Simulation summary

compound	symmetry	system	experiment	method	remark	result
Ga2TeSe	C2/m	sheet, 1 layer	GaTe0.5Se0.5 (alloy, monoclinic, C2/m): band gap 1.8 eV (nanostructure, photoluminescence)	HSE06+D3(BJ)	-	theoretical VBM–CBM gap 2.31 eV
Y$_4$FeZn$_3$	P4/mmm	-	-	r2SCAN meta-GGA	-	highest spin magnetic moment among all atomic sites 2.823 μB
Zr$_4$InC$_2$S	P-6m2	-	-	vdW-DF-C09	-	density of states within about 0.4 eV of the Fermi energy 0.276 states/eV per atom
Fe$_2$Pd$_8$Ag	C2/m	-	-	HSE12	-	density of states within about 0.4 eV of the Fermi energy 0.340 states/eV per atom; spin polarisation near the Fermi level -44.48 %; highest spin magnetic moment among all atomic sites 3.881 μB
RuNiCu	P3m1	silver incorporated on the ruthenium sublattice, 1 of 9 replaced	-	r2SCAN-L	-	density of states within about 0.4 eV of the Fermi energy 1.173 states/eV per atom
LaAg4Al2	I4/mmm	-	-	MACE-MPA-0 (machine-learned potential)	-	formation energy per atom -0.26 eV per atom
La6RhCo	R-3	(10-10) surface, 9.7 Å film	-	r2SCAN meta-GGA	-	surface energy σ 0.69 J/m²
MAX-phase Ta$_2$GaC	-	oxygen incorporated on the carbon sublattice, 1 of 8 replaced	-	HSE06 hybrid DFT	-	density of states within about 0.4 eV of the Fermi energy 0.306 states/eV per atom
(10-10)-oriented BaMg$_2$ surface	P6$_3$/mmc	11.3 Å thick film	-	GGA-PBEsol	-	surface energy σ 0.52 J/m²
Ca2LaIn9	P4/mmm	Sc substituting for Ca, 1 in 4	-	GGA-PBEsol	-	substitution energy E$_{sub}$ 0.02 eV
Ti2VGe6	C222	neutral Ge vacancy (next to 5 Ge, 4 Ti and 1 V), 36-atom cell, from the pure elements	-	DFT-LDA	doubtful: it includes the strain energy of another functional's geometry	defect formation energy 2.20 eV
Pt$_3$Al	Pm-3m	silicon incorporated on the platinum sublattice, doped with 8.33% silicon	-	LAK	-	density of states within about 0.4 eV of the Fermi energy 0.236 states/eV per atom